crystal & symmetry & experiment & theory & volume [Å³/atom] \\
\hline
Sn2Zn3Se2Te3 & C2/m & - & r2SCAN & 25 \\
C₉H₇N₃OSe & P1̄, #2 & - & HSE06+D3 & 11 \\
MoNi4 & I4/m & volume = 11.66 Å³/atom (diffraction) & r2SCAN & 11 \\
Mo₁₃TaW₂ & P4/mmm, #123 & - & HSE06 & 16 \\
ordered AlP₀.₅As₀.₅ & P4/mmm, #123 & - & PBEsol & 17 \\
CaO₆SeSn & P312, #149 & - & r2SCAN & 13 \\
SrBaZrVO6 & F-43m & - & PBEsol & 13 \\
GaLiPdPt & P4mm, #99 & - & r²SCAN+SOC & 14 \\